Measurements on Ni3Ta (Pmmn) find a = 4.24, b = 5.1, c = 4.52 Å (diffraction, on the paper's own axes). With r2SCAN meta-GGA, we obtain for D0a Ni$_3$Ta a unit-cell parameter a of 4.211 angstrom, a unit-cell parameter b of 5.063 angstrom, a unit-cell parameter c of 4.509 angstrom, a density ρ of 12.33 g/cc, a mean nearest-neighbour distance of 2.505 angstrom and a shortest Ni nearest-neighbour distance of 2.494 angstrom. Calculations on CuPtRuTi in Pmmm (at 6 GPa) with HSE12s yield a theoretical bandgap energy of 0.00 eV. With rSCAN, we obtain for K2BaSiSe4 in I-42m a theoretical bandgap energy of 2.67 eV. With HSE06+BSE, we obtain for BiCs$_4$AsO$_5$ in Cm (on the lattice of Cs4BiSbO5) an E$_B$ of the lowest-lying direct exciton of 1.072 eV, an optical gap (lowest bright exciton) of 2.509 eV and a strong-absorption edge at α = 10 × 10⁴ cm⁻¹ of 2.430 eV.